We ran PBE+D3(BJ) on a nanosheet of rhombohedral WSSe (#160) (3 layers) (remark: doubtful) and found that its ionization energy is 5.62 eV.
We ran DFT-LDA on a neutral vacant Fe site in B20 iron monosilicide (32-atom cell, Si-rich) (remark: doubtful: it includes the strain energy of another functional's geometry) and found that its formation energy is 0.29 eV.
We ran DFT-LDA on the (110) face of tetragonal ordered PbS0.5Se0.5 (#123) (8.9 Å film) and found that its ionization energy is 4.50 eV.
When a neutral H interstitial in BiF5 (I4/m) (24-atom cell) is calculated with PBE+D3(BJ), the computed widest gap near the Fermi level is 3.695 eV and the computed gap between filled and empty levels is 0.000 eV.
Measurements on bulk KF (Fm-3m) find a band gap of 10.8 eV. When the (001) face of B1 potassium fluoride (10.6 Å film) is calculated with PBE+D3, the computed band gap is 5.27 eV.
We ran rev-vdW-DF2 on trigonal ordered TiS1.5Te0.5 (#156) and found that its density of states within about 0.4 eV of the Fermi level is 0.645 states/eV per atom.
We ran DFT (r2SCAN) on monoclinic Tl3AsSe2S (#8) and found that its mean electron effective mass is 0.37 m_e.
When orthorhombic TaW2TiSi4 (#25) is calculated with DFT (r2SCAN) (remark: doubtful: it includes the strain energy of another functional's geometry), the formation energy is -0.18 eV/atom.
In experiments on SiO2 (amorphous), the ionisation energy is 9.4 eV. When the (001) face of low cristobalite (silicon dioxide) (8.9 Å film) is calculated with DFT (PBE), the ionization energy is 8.11 eV.
When hexagonal Co3Si (#194) is calculated with WC, the density of states within about 0.2 eV of the Fermi level is 1.090 states/eV per atom.
We ran PET-MAD-S 1.6 (machine-learned potential) on Ti6CN5 (C2/m) and found that its bulk modulus is 250 GPa.
In experiments on SrTiO3 (Pm-3m), the volume is 11.85 Å³/atom (diffraction). We ran RPBE on SrTiO3 (P4mm) and found that its volume is 12.7 Å³/atom.